Simulation summary

Compound  Symmetry  Case  Functional  Result  measured
Ta2PdS6  -  sheet, +1% biaxial strain in its plane  PBEsol  DOS near EF (about ±0.2 eV) 0.155 states/eV per atom; total energy per atom referenced to zero strain 2.106 meV/atom; average in-plane stress σ2D (+ tensile, − compressive) 1.101 N/m  -
Nb5Si3  I4/mcm  -  CHGNet 0.3.0 (machine-learned potential)  cell volume per atom 16.3 Å^3/atom  volume 15.91 Å³/atom (diffraction)